Crystal; Space group; System; experiment; Method; Remark; Result
C13H11Br2N2Sb; Cm, no. 8; -; a = 7.781, b = 16.546, c = 5.573 Å (single crystal, 120 K, single-crystal X-ray diffraction, on the paper's own axes); DFT (r2SCAN); -; "a 8.011 angstrom; unit-cell edge length b 16.57 angstrom; length of lattice vector c 5.754 angstrom; density ρ 2.091 g/cm³; mean nearest-neighbour (NN) spacing 1.292 angstrom; lattice angle β of the conventional cell 97.55 degrees"
ordered Ga0.2Al0.8P0.4Sb0.5As0.1; C2, no. 5; +2% isotropic strain within the (001) plane; -; hybrid DFT (HSE06); -; atomic volume 25.3 A^3/atom
CuF6V; R-3, no. 148; -; -; DFT (PBEsol); "doubtful: two programs disagree under PBEsol; without LO-TO splitting"; top zone-centre optical mode 596 cm⁻¹
NbSi8Ta6Zr3; P1, no. 1; -; -; MACE-MPA-0 (machine-learned potential); -; minimum optical phonon frequency ω_min at the Γ point (imaginary modes negative) 83.80 cm⁻¹